crystal	space group	system	functional	remark	result	lab value
SnTe	R$\bar{3}$m, rhombohedral	(0001) in-plane biaxial strain of +1.5%, no out-of-plane cell relaxation	r²SCAN+rVV10	-	lowest zone-center optical phonon frequency (negative if imaginary) 48.64 cm⁻¹	-
BaSnN	P42/mmc	-	HSE06	doubtful: it includes the strain energy of another functional's geometry	formation energy from the elements -0.08 eV/atom	-
Ti$_{2}$ZnCl$_{4}$	C2/m, monoclinic	P = 2 GPa	HSE12s	-	calculated band gap 0.00 eV	-
Nb$_{3}$Pd	Cmmm, orthorhombic	-	TPSS	-	cell volume per atom 17.0 Å^3/atom	-
Sn$_{3}$Ge$_{3}$Si$_{2}$	P3m1, trigonal	-	PBEsol	-	DOS within ~0.2 eV of E$_{F}$ 0.095 states/eV per atom; Hill shear modulus 34.69 GPa; Hill-averaged Young's modulus 87.19 GPa; stiffness matrix element C11 107.1 GPa; stiffness matrix element C12 39.78 GPa; stiffness matrix element C13 28.48 GPa	-
HfMoS$_{3}$Te	P3m1, trigonal	P = 0.5 GPa	r2SCAN	-	DOS within ~0.2 eV of E$_{F}$ 0.521 states/eV per atom	-
Cd3Be2S4Te	R3m	-	r2SCAN	-	effective mass of electrons 0.22 m₀	-
Hg$_{3}$ZnSeTe$_{3}$	Pmm2, orthorhombic	under biaxial strain of +1.6% in the (001) plane	rev-vdW-DF2	-	cell volume per atom 33.7 Å^3/atom	-
Sc2AlF9	P-3m1	-2.4% biaxial strain in the (0001) plane	PET-MAD-S 1.6 (machine-learned potential)	-	cell volume per atom 14.4 Å^3/atom	-
BaZnOSe	P6$_{3}$mc, hexagonal	in the unit cell of BaZnOS	evGW0@r²SCAN	-	calculated direct gap E$_{g}$,dir 3.933 eV	-
FeCu$_{4}$In	F$\bar{4}$3m, cubic	-	PBEsol	not the ground state; without LO-TO splitting	highest optical phonon frequency at Γ 359 cm⁻¹	-
Mg2Ga	P-62m	-	TM	-	formation energy from the elements -0.14 eV/atom	Mg2Ga (P-62c): formation enthalpy -27.2 kJ/mol (derived from measured fusion and liquid mixing enthalpies, fusion and mixing calorimetry)
SnSi$_{4}$C$_{5}$	Imm2, orthorhombic	-	PBEsol	doubtful	static relative permittivity 11.3	-
Sn$_{2}$AlNbO$_{6}$	Pmm2, orthorhombic	-	PBEsol	doubtful: it relaxed to a cell whose proportions differ from the given one's by over 8%	directionally averaged hole effective mass (harmonic mean) 0.432 m₀	-
Ca$_{2}$AgY	P4mm, tetragonal	in the unit cell of Ca$_{2}$MgY	r2SCAN	-	bulk resistivity × MFP, basal plane 20.06 10⁻¹⁶ Ω m²	-
PbSbO$_{2}$I	I4mm, tetragonal	-	evGW0@r²SCAN	-	calculated band gap 2.28 eV	PbSbO2I (alloy, I4/mmm): band gap 2.48 eV (UV/Vis diffuse reflectance)